Simulation summary

Crystal & Symmetry & Case & Method & Remark & Computed band gap [eV] & measured \\
\hline
tantalum carbide & P6$_3$/mmc & P = 3 GPa & PW91 & - & 0.00 & - \\
hexagonal potassium antimonide & - & +2% isotropic strain within the (0001) plane & GGA-PBEsol & - & 0.37 & K3Sb (hexagonal, P63/mmc): band gap = 1.1 eV (n-type photocathode) \\
GaAsP$_2$ & - & two-dimensional (2D) nanosheet, uniaxial strain ε$_{xx}$ = +1.5%, x ∥ shortest lattice vector & GGA-PBE & - & 0.41 & - \\
gold(III) sulfide & Fdd2 & - & r2SCAN meta-GGA & - & 0.25 & - \\
VMoB4 & P-6m2 & - & GGA-PBEsol & - & 0.00 & - \\
Cd$_2$HgS$_3$ & I$\bar{4}$m2 & -2% isotropic strain within the (001) plane & HSE06@PBE & doubtful: the k-mesh, or the interpolation on it, may be too coarse & 1.37 & - \\
Ga$_7$P$_4$Sb$_3$ & Cm & Cm atomic arrangement with 33% mixed pairs & GGA-PBEsol & - & 0.21 & - \\
Sc2InGaO6 & R3 & -2% uniaxial strain along [0001] & r2SCAN meta-GGA & - & 3.93 & - \\
GaRu$_2$Al & Fm$\bar{3}$m & fixed GaNi$_2$Al cell & GGA-PBE & - & 0.00 & - \\
cubic SrF2 & Fm-3m & -2% biaxial strain in the (110) plane & GGA-PBE & - & 7.09 & - \\
HfTi$_3$O$_8$ & C2/m & [001] axis strained uniaxially by +1.5% & HSE06 hybrid DFT & - & 3.43 & - \\
Cs$_2$Y$_2$S$_3$O & Pm & - & r2SCAN meta-GGA & - & 2.34 & - \\
BaPd2PAs & P4mm & - & GGA-PBE & - & 0.00 & - \\
Lu$_2$Fe$_3$Si$_5$ & Ibam & - & HSE06 hybrid DFT & doubtful: the step to a band edge, which was taken from another method's bands, may not hold here & 0.00 & Lu2Fe3Si5 (Sc2Fe3Si5 type, P4/mnc): band gap = 0 eV (a metal, no gap) \\
Ge$_2$STe & Cm & - & GGA-PBEsol & - & 0.43 & - \\
TiSi$_2$O$_6$ & C222 & biaxially strained by +2% in the (001) plane, cell otherwise fixed & GGA-PBEsol & - & 3.96 & - \\
Lu3NiGa5 & P-62m & - & GGA-PBE & - & 0.00 & - \\
Pb$_5$S$_2$SeTe$_2$ & I4mm & - & GGA-PBE & - & 0.67 & - \\
Ti$_2$BiAlO$_6$ & P4/mmm & P = 10 GPa & r2SCAN meta-GGA & - & 0.00 & - \\
bismuth monoselenide & P6$_3$/mmc & - & revPBE & - & 0.00 & - \\
SiGe$_5$N$_8$ & Pm & - & GGA-PBE & - & 2.23 & - \\
chalcopyrite cadmium germanium arsenide & I$\bar{4}$2d & +1.5% isotropic strain within the (001) plane & DFT-LDA & - & 0.00 & unstrained CdGeAs2 (I-42d): band gap = 0.53 eV \\
ZnGeO$_2$ & P4mm & - & HSE06@PBE & - & 1.65 & - \\
GaB$_2$P$_3$ & Cmc2$_1$ & +1.2% isotropic strain within the (100) plane & HSE06@PBE & - & 0.85 & - \\
BaSrOSe & P4/mmm & - & GGA-PBE & - & 1.70 & - \\
gallium(III) telluride & Cc & - & AM05 & - & 0.71 & Ga2Te3 (sphalerite, F-43m): band gap = 1.35 eV (298 K) \\
trigonal Ga4TeSeS2 & P3m1, trigonal & -1% (0001) biaxial strain & PBE0 & - & 1.75 & - \\
CdPbSTe & R3m & on the lattice of CdHgSTe & HSE06 hybrid DFT & - & 1.53 & - \\
Ba$_2$ZrSnO$_6$ & Fm$\bar{3}$m & - & LAK & - & 5.04 & BaZr0.5Sn0.5O3 (alloy, Pm-3m): band gap = 4.2 eV (UV-vis diffuse reflectance at room temperature) \\
γ-germanium telluride & Pnma & - & DFT-LDA & - & 0.48 & GeTe (distorted rock salt, R3m): band gap = 0.6 eV \\
Ga$_2$AlP$_3$ & C222 & - & r2SCAN meta-GGA & - & 1.96 & - \\
MoCr2Ge6 & C222 & on the lattice of MoCr2Si6 & HSE03 & - & 0.86 & - \\